In experiments on SnO (P4/nmm), the volume is 18.13 Å³/atom (296 K, diffraction).
Q: What does r²SCAN0 give for α-stannous oxide (P4/nmm, #129)?
A: The average volume per atom is 17.7 A^3/atom.

In the lab, PbCO3 (Pnma) shows a volume of 13.50 Å³/atom (diffraction).
Task: estimate the RPBE result for cerussite (lead carbonate) (Pnma, #62).
Answer: average volume per atom 15.3 A^3/atom